Simulation summary

crystal & space group & system & measured & method & remark & result \\
\hline
HfSSe & P2/m & - & - & GW (G0W0 from PBE) & - & theoretical band gap 1.11 eV \\
Sm$_3$VSb$_5$ & P6$_3$/mcm & - & - & PBE & - & formation energy -0.75 eV/atom \\
Nb$_2$O$_5$ & P2/m & - & band gap = 3.1 eV (monoclinic, powder, diffuse reflectance spectroscopy) & GW (G0W0 from PBE) & - & theoretical band gap 2.73 eV \\
MoSiC2 & P63mc & +1% biaxial strain in the (0001) plane & - & MACE-MPA-0 (machine-learned potential) & - & lowest optical phonon at the zone centre (negative if imaginary) 82.38 cm⁻¹ \\
In$_2$NiF$_4$ & I4/mmm & - & - & PBEsol & not the ground state & formation energy -1.58 eV/atom \\
ZrPtSe$_4$ & P2/m & 1 GPa & - & GFN1-xTB (tight binding) & doubtful: it relaxed to a cell whose proportions differ from the given one's by over 8% & density of states within about 0.2 eV of the Fermi level 0.166 states/eV per atom \\
TaC & P6$_3$mc & - & - & PW91 & - & density of states within about 0.4 eV of the Fermi level 0.430 states/eV per atom \\
Ta2PdS6 & - & sheet, +3.2% biaxial strain in its plane & - & PBE & - & electron affinity 5.65 eV \\
Au$_8$S & F-43m & 2 GPa & - & r2SCAN & - & density of states within about 0.2 eV of the Fermi level 0.116 states/eV per atom \\
rutile FeF$_2$ & - & (001) in-plane biaxial strain of +1% & - & HSE06 & - & theoretical band gap 3.70 eV \\
WMoN2 & P-3m1 & - & - & PET-OMat-S (machine-learned potential) & - & elastic constant C44 281.1 GPa; Poisson's ratio (Hill average) 0.239; longitudinal speed of sound in a polycrystal 7.160 km/s; transverse speed of sound in a polycrystal 4.192 km/s; elastic Debye temperature 639.6 K \\
Zr$_2$Ti$_2$NbN$_5$ & Immm & 16 GPa & - & PBEsol & - & density of states within about 0.2 eV of the Fermi level 0.377 states/eV per atom \\
LiCaAlP$_2$ & Pmmm & (001) in-plane biaxial strain of -1.5% & - & PBE & - & longest distance from Al to its first shell of neighbours 2.449 Å; strain normal to the (001) plane 3.029 % \\
θ-TaN & P-6m2 & - & - & PBEsol & without LO-TO splitting & highest zone-center phonon frequency 554 cm-1 \\
ScGa$_4$AlN$_6$ & P3m1 & - & - & PET-OMAD-S (machine-learned potential) & without LO-TO splitting & highest zone-center phonon frequency 748 cm-1 \\
Hg$_2$CdTe$_3$ & P3m1 & cell parameters taken from Hg$_2$ZnTe$_3$ & - & MACE-MPA-0 (machine-learned potential) & - & shear modulus (Hill average) 11.84 GPa; Young's modulus (Hill average) 32.78 GPa; elastic constant C11 68.61 GPa; elastic constant C12 39.32 GPa; elastic constant C13 34.22 GPa; elastic constant C33 72.17 GPa \\
CoNi$_2$Pd$_2$ & R3m & - & - & r2SCAN & - & density of states within about 0.2 eV of the Fermi level 1.121 states/eV per atom; spin polarisation near the Fermi level -74.36 %; largest spin moment on one atom 2.100 μB \\
GeSi2O6 & C2 & - & - & RPBE & - & mean electron effective mass 0.55 m_e \\
Al & - & - & bulk modulus = 76 GPa (polycrystal, average value) & AM05 & - & bulk modulus 87 GPa \\
NaNO2 & Imm2 & +1.6% uniaxial strain along [010] & - & PBEsol & - & lowest optical phonon at the zone centre (negative if imaginary) 125.6 cm⁻¹ \\
CoSi & Fm-3m & - & - & LDA & - & density of states within about 0.2 eV of the Fermi level 0.720 states/eV per atom \\
InGaCuO$_4$ & R3m & - & - & r2SCAN & - & net magnetic moment 0.14 μB/atom \\
K$_2$As$_2$SnS$_6$ & P-3 & cell parameters taken from Tl$_2$As$_2$SnS$_6$ & - & HSE06@PBE & - & theoretical smallest direct gap 2.465 eV \\
barium iron molybdate (Ba₂FeMoO₆) & P4/mmm & P4/mmm site ordering, fraction of unlike pairs = 33% & Ba2FeMoO6 (Fm-3m): ordered moment = 4.1 μB (for Fe, 10 K, neutron powder diffraction) & PBE+U & - & density of states within about 0.4 eV of the Fermi level 0.220 states/eV per atom; spin polarisation near the Fermi level -22.54 %; largest spin moment on one atom 4.069 μB \\
beta-GaN & - & +1.5% axial strain in the [001] direction & unstrained GaN (wurtzite, P63mc): hole mass = 0.8 m_e & PBE & - & hole mass (harmonic mean over directions) 0.334 m_e; energy relative to the unstrained cell 1.354 meV/atom; uniaxial stress, positive in tension 2.555 GPa \\
BiAlO3 & R3m & at 7.5 GPa & - & GLLB-SC & - & mean electron effective mass 0.32 m_e \\
Y$_3$Si$_2$F & P-4m2 & - & - & PET-MAD-S 1.6 (machine-learned potential) & - & bulk modulus 70 GPa \\
PbSi$_9$ & R3m & 6 GPa & - & GFN1-xTB (tight binding) & - & volume 22.1 Å³/atom \\
La$_3$RuAl$_2$O$_9$ & P4/mmm & - & - & LAK & doubtful & largest spin moment on one atom 0.745 μB \\
FeNiO$_2$ & C2/m & - & - & r2SCAN & - & net magnetic moment 0.00 μB/atom \\
MoCrC$_2$ & P6$_3$/mmc & ε$_{biax}$ = +1% in the (0001) plane, all other strains zero & - & PET-OMat-S (machine-learned potential) & - & energy relative to the unstrained cell 4.289 meV/atom; mean in-plane stress, positive in tension 7.054 GPa \\
WMo$_3$Se$_2$Te$_6$ & Pm & (001) in-plane biaxial strain of +0.5% & - & rev-vdW-DF2 & - & longest distance from Se to its first shell of neighbours 2.567 Å; strain normal to the (001) plane -0.268 % \\